In2GaN3 (Cm, monoclinic), -1% biaxial strain in the (010) plane by GGA-PBEsol → strain energy per atom 2.476 meV atom⁻¹, ⟨σ∥⟩ (tension positive) -2.694 GPa
ordered NaAgSe0.25S0.25Te0.5 (I4mm, tetragonal), +2.4% biaxial strain in the (001) plane by HSE06@PBE → computed band gap 0.95 eV
SnGe3Se4 (R3m) by GGA-PBEsol → energy difference ΔE with respect to the Cm ordered configuration 11.81 meV atom⁻¹
YGaAl2N4 (P3m1) by PET-MAD-S 1.6 (machine-learned potential) → frequency of the lowest Γ-point optical mode (negative values denote imaginary frequencies) 63.82 1/cm
InCuO (P2/c), +1.5% uniaxial strain along [100] by GGA-PBEsol → atomic volume 16.9 Å³ per atom
HfGeSi4N8 (Pm, monoclinic) by GGA-PBEsol → bulk modulus B0 199 GPa
InVCSn (P3m1) by GGA-PBEsol → density of states N(E) averaged over approximately EF ± 0.2 eV 0.679 states/eV per atom, near-EF spin polarization 37.59 %, largest local spin magnetic moment μ_spin 0.529 μB
ordered Si2.5Ge0.5C2 (I-4m2, tetragonal) by GGA-PBEsol → atomic volume 11.9 Å³ per atom
β-indium(II) selenide, at 2 GPa by HSE → computed min. direct gap 1.183 eV; vs experimental value: InSe (P63/mmc) at ambient pressure: band gap 1.28 eV
rhombohedral KAsF6 (R-3) by PBE0 → computed min. direct gap 7.984 eV
CsCuCl3 (caesium copper trichloride) (Pm-3m, cubic) by GGA-PBE (remark: doubtful) → bulk modulus B0 33 GPa; vs experimental value: CsCuCl3 (distorted hexagonal perovskite, P6522): bulk modulus 17 GPa (300 K, synchrotron powder XRD in diamond anvil cell)
KCu3O2 (R-3m, rhombohedral), on the lattice of AgCu3O2 by GGA-PBE → computed band gap 1.92 eV
ordered W0.5Mo0.5S2 (P-6m2, hexagonal), +1% biaxial strain in the (0001) plane by PBE+D3(BJ) → lattice strain Δd/d0 of the (0001) planes -0.325 %
BaSr2Sn3O9 (P4/mmm, tetragonal), +0.8% uniaxial strain along [110] by GGA-PBEsol → atomic volume 13.7 Å³ per atom
ThSn3 (Pm-3m, cubic), on the lattice of ThRh3 by SevenNet-0 (machine-learned potential) → bulk modulus B0 212 GPa
NbSnS4 (P2/m), at 1 GPa by PBE+D3(BJ) → density of states N(E) averaged over approximately EF ± 0.2 eV 0.435 states/eV per atom
LiGeTaO5 (C2/c), -1.2% uniaxial strain along [010] by GGA-PBEsol → strain energy per atom 1.004 meV atom⁻¹, uniaxial normal stress (compression negative) -1.829 GPa
InGa2Al3P6 (P31m, trigonal) by PBE+D3 → formation energy per atom -0.50 eV per atom
TaNbFe4In2 (R-3m), +2.4% biaxial strain in the (0001) plane, other dimensions held by PET-OMAD-S (machine-learned potential) → strain energy per atom 22.45 meV atom⁻¹, ⟨σ∥⟩ (tension positive) 10.22 GPa
zinc-blende aluminum monophosphide, +2.25% biaxial strain in the (001) plane by r²SCAN → frequency of the lowest Γ-point optical mode (negative values denote imaginary frequencies) 422.8 1/cm
RbTl2Bi (Fm-3m, cubic), -0.8% biaxial strain in the (001) plane by CHGNet 0.3.0 (machine-learned potential) → strain energy per atom 0.039 meV atom⁻¹, ⟨σ∥⟩ (tension positive) -0.012 GPa
In6Se5S, ultrathin sheet by PBE0@PBE → computed band gap 2.91 eV
Ga4ScAlN6 (Cm) by PBEsol0 → computed band gap 4.30 eV
Mn2Co4GaPb (R-3m, rhombohedral) by MACE-MPA-0 (machine-learned potential) → C44 64.34 GPa, VRH Poisson's ratio 0.306, vL (polycrystal) 5.053 km/s, transverse sound velocity vt of the polycrystalline aggregate 2.671 km/s, θD from the mean sound velocity 376.3 K
rutile titanium(IV) oxide, -1.5% uniaxial strain along [001] by GGA-PBEsol → computed min. direct gap 1.902 eV; vs experimental value: unstrained TiO2 (rutile, P42/mnm): smallest direct gap 3.2 eV
B1 indium mononitride, +0.75% biaxial strain in the (001) plane by GGA-PBEsol (remark: without LO-TO splitting) → top zone-centre optical mode 304 1/cm; vs experimental value: InN (F-43m): highest zone-centre phonon 457 cm⁻¹ (film, Raman scattering)
Ga3PAsSb (Imm2, orthorhombic) by revPBE+D3(BJ) → atomic volume 23.9 Å³ per atom
Cd2ZnCl6 (C2/m, monoclinic), +0.8% biaxial strain in the (010) plane by DFT-LDA → strain energy per atom 0.501 meV atom⁻¹, ⟨σ∥⟩ (tension positive) 0.445 GPa
K2NiF4-type Sr2ZrO4, +1.6% biaxial strain in the (001) plane by revTPSS → directionally averaged hole effective mass (harmonic mean) 1.499 m₀, strain energy per atom 5.719 meV atom⁻¹, ⟨σ∥⟩ (tension positive) 3.745 GPa
ordered Si0.5Ge0.5O2 (P-4m2, tetragonal) by r²SCAN (remark: doubtful: it includes the strain energy of another functional's geometry) → formation energy per atom -2.19 eV per atom
ordered Pd2Ge0.75Si0.25 (Pmm2, orthorhombic) by r²SCAN → density of states N(E) averaged over approximately EF ± 0.4 eV 0.431 states/eV per atom
NiCoN2Cl2 (Amm2, orthorhombic) by r²SCAN (remark: not the ground state) → density of states N(E) averaged over approximately EF ± 0.2 eV 0.508 states/eV per atom, near-EF spin polarization -2.76 %, largest local spin magnetic moment μ_spin 1.560 μB